Simulation summary

r2SCAN+rVV10 predicts that NaSi2N3 [Cmc21, orthorhombic] has an electron effective mass for density of states calculations of 0.41 m_e, a smallest principal value of the conduction-band effective mass tensor of 0.39 m_e, an electron effective mass in the heaviest direction of 0.44 m_e, a splitting between the lowest and next conduction bands at the conduction band minimum of 0.75 eV, a m*_DOS,h of 3.34 m_e and an effective hole mass mh* along the direction of smallest mass of 0.92 m_e. HSE06 predicts that Ca2Nb2O7 [P21, monoclinic] has a calculated band gap of 4.6 eV. In experiments on Ca2Nb2O7 (phase not stated), the band gap is 4.3 eV (powder). RPBE against the same structure predicts that AlAsO4 [I41md] (compare: structure) has a RPBE energy relative to the lower-energy structure reported for its trial of 152 meV per atom. r2SCAN+rVV10, from the Fermi surface predicts that BaSr2Ge2N2 [P21/m, monoclinic] has a directionally averaged Drude plasma energy of 2.19 eV. PBE predicts that LiIr2Ga [Fm-3m, cubic] has a ħω_p (minimum over directions) of 8.00 eV, a free-carrier plasma frequency along the direction where it is highest of 8.00 eV, a r.m.s. velocity on the Fermi surface of 6.22 10⁵ m/s, a resistivity × mean free path (ρλ) of 5.6 10⁻¹⁶ Ω m², a ρλ along the best axis of 5.6 10⁻¹⁶ Ω m² and a worst-axis ρλ product of 5.6 10⁻¹⁶ Ω m². r²SCAN gives Na4LiMg2AlF12 [P21, monoclinic] an E_f of -3.5 eV atom⁻¹. r²SCAN gives Na3GaAl2F12 [P1, triclinic] a total magnetic moment per atom of 0.0 μB per atom. HSE06 gives Li2Be(CN2)2 [Ccce] a calculated band gap of 5.4 eV. r²SCAN gives Sc2RhIr [P4/mmm, tetragonal] a bulk resistivity at room temperature of 5 μΩ·cm. isotropic Eliashberg theory in PBEsol gives Zr2Os [I4/mcm, tetragonal] an isotropic Eliashberg Tc of 1.2 K. r²SCAN gives IrAl2Si [P-3m1] an E_f of -0.6 eV atom⁻¹. PBEsol, from the optical spectrum gives Sr2MgCd2 [Immm, orthorhombic] (wavelength: 350, thickness: 10) an intraband plasma frequency of 4.41 eV. a calculation of effective masses (r2SCAN on HSE06's structure, without spin-orbit coupling) predicts that Sr2PdO3 [Immm, orthorhombic] has an effective hole mass mh* along the direction of smallest mass of 0.63 m_e, an energy separation between the highest and second-highest valence bands at the VBM k-point of 0.38 eV, a minimum interband spacing to the next-higher band over near-edge electron states of 2.83 eV, a minimum energy spacing between the highest and second-highest valence bands near the band edge of 0.05 eV and a larger of mean me* and mean mh* at the r²SCAN level of 1.72 m_e. r2SCAN, for the best-conducting or the mean polarisation gives In4TaMoS4 [P-6m2] a lowest plasmon excitation energy (polarization-averaged or polarized along the best-conducting direction) of 9.29 eV. r²SCAN gives LiTi3N4 [C2/m] a bulk elastic modulus of 241 GPa. r²SCAN predicts that YTcB2 [Pnma, orthorhombic] has a cell volume per atom of 13 Å^3/atom. HSE06+D3, of the electrons alone, at long wavelengths predicts that ZrI2 [P63/mmc, hexagonal] has a refractive index anisotropy (Δn) of 1.245 and a refractive index of 3.410. r²SCAN gives BaCu2 [P6/mmm] an e-ph-limited resistivity at room temperature, minimised over current direction of 15.41 μΩ·cm, a ratio of the resistivity along the least conductive direction to that along the most conductive of 1.38, a ρph(77 K) from Ziman's formula with r2SCAN of 3.47 μΩ·cm, a phonon-limited temperature coefficient of resistivity α (r2SCAN, 300 K) of 0.345 % per K, a r2SCAN Drude scattering time τ at room temperature of 16.9 fs and a plasma energy ħω_p (r2SCAN) of 4.13 eV. PBEsol gives Zr6MoTe2 [P-62m, hexagonal] a density of 7.82 g/cm^3 and a density of states at the Fermi energy of 1.24 per eV per atom. HSE06 gives NiZrS2 [P3m1, trigonal] a calculated direct band gap of 1.02 eV. r2SCAN+rVV10 predicts that RbScBr3 [P63/mmc, hexagonal] has a cell volume per atom of 31 Å^3/atom. r2SCAN+rVV10 predicts that K2NbOBr4 [P4mm, tetragonal] has a total magnetic moment per atom of 0.0 μB per atom. r2SCAN+rVV10 predicts that K4Ba2As2O [I4/mmm, tetragonal] has a calculated band gap of 1.6 eV. HSE06 predicts that baddeleyite-type TiO2 [P21/c] has a calculated band gap of 3.8 eV. Measurements on TiO2 (TiO2(B)) find a band gap of 3.0 eV (n-type). r²SCAN predicts that Mg2GeTe4 [Pnma, orthorhombic] has a density of 4.86 g/cm^3 and a crystal binding energy relative to isolated atoms of 2.95 eV atom⁻¹. phonons alone in PBEsol, at 300 K predicts that YSn [Cmcm] has an electron MFP at room temperature of 8.1 nm. r²SCAN predicts that PtZnGa [F-43m, cubic] has an E_f of -0.5 eV atom⁻¹. HSE06 gives AgI2 [C2/m, monoclinic] a calculated band gap of 1.8 eV. r²SCAN gives SrMgSn2O6 [R3, rhombohedral] a density of 5.82 g/cm^3, a decomposition energy ΔEd (compound minus competing phases) of 61 meV per atom and a crystal binding energy relative to isolated atoms of 5.05 eV atom⁻¹. PET-MAD, harmonic (on a structure that the potential relaxed and DFT didn't) predicts that YCI [C2/m] has a frequency of the softest zone-centre optic mode with a machine-learning interatomic potential (negative when imaginary) of 58 cm-1, an ω_max(Γ) (MLIP, no LO-TO splitting) of 1524 cm-1, a lowest cell-doubling zone-boundary phonon frequency (MLIP, imaginary modes shown as negative) of 14 cm-1, a frequency of the most unstable phonon mode with a machine-learned interatomic potential (negative, or 0 if all modes are stable) of 0 cm-1, a maximum phonon frequency (machine-learning potential) of 1524 cm-1 and a mean phonon frequency ⟨ω⟩ (MLIP) of 262 cm-1. Experiment gives YCI (C2/m) a highest zone-centre phonon of 1588 cm⁻¹ (Raman). r²SCAN gives Ce2ZrO6 [P-3m1, trigonal] an εs of 56. r²SCAN predicts that Cu14ZnB22O33 [Cm] (wavelength: 633, thickness: 10) has a variation of reflectance R with polarisation at 633 nm of 15 points, a ⟨σ_abs⟩/V over the 400–700 nm band for a small sphere in H₂O of 37.0 μm² per μm³, a ⟨σ_abs⟩/V over the 700–1350 nm band for a small sphere in H₂O of 26.7 μm² per μm³ and an average interband ε2 from 800 to 2500 nm of 5.1.